Q: What does r2SCAN+rVV10 give for TlCaYCl₆ (P3̄1c)?
A: The volume is 31.1 Å^3/atom.

Task: estimate the r2SCAN+rVV10 result for CsBr₄ (P2₁/c).
Answer: volume 36.0 Å^3/atom

Q: What does r2SCAN give for Pb2MgWO6 (Fm-3m)?
A: The volume is 12.7 Å^3/atom.
Experimentally, Pb2MgWO6 (Pnma) has a volume of 12.88 Å³/atom (diffraction).

Task: estimate the r2SCAN result for Ca₅Ga₂Al₃Sn (P6̄m2).
Answer: volume 24.5 Å^3/atom

Q: What does r2SCAN give for CuSc₆Se₃S₂ (C2/m)?
A: The volume is 19.3 Å^3/atom.

Q: What does r2SCAN give for Zr₂WPd (P4/mmm)?
A: The volume is 18.6 Å^3/atom.

Q: What does r2SCAN give for Sr₃Au₃Ge₂ (Cmcm)?
A: The volume is 27.2 Å^3/atom.

Task: estimate the r2SCAN result for ZrNi2Ir (Pmmn).
Answer: volume 14.0 Å^3/atom

Task: estimate the r2SCAN result for Ti₂NiOsSb₂ (I4̄2d).
Answer: volume 18.3 Å^3/atom

Task: estimate the r2SCAN+rVV10 result for K₈As₂Po (Immm).
Answer: volume 36.0 Å^3/atom

Q: What does r2SCAN give for Y₃Pd₁₂Sb (P4/mmm)?
A: The volume is 16.9 Å^3/atom.

Task: estimate the r2SCAN result for LaGaF (R-3m).
Answer: volume 20.5 Å^3/atom

Q: What does r2SCAN give for K₂LiPO₄ (C2/m)?
A: The volume is 13.7 Å^3/atom.

Task: estimate the r2SCAN result for AlZr4N2S (P-6m2).
Answer: volume 15.7 Å^3/atom

Q: What does r2SCAN give for Y₄Pd₂O (P2₁/m)?
A: The volume is 23.6 Å^3/atom.

Q: What does r2SCAN+U+rVV10 give for Rb₂NaNiCl₆ (P3̄m1)?
A: The volume is 25.9 Å^3/atom.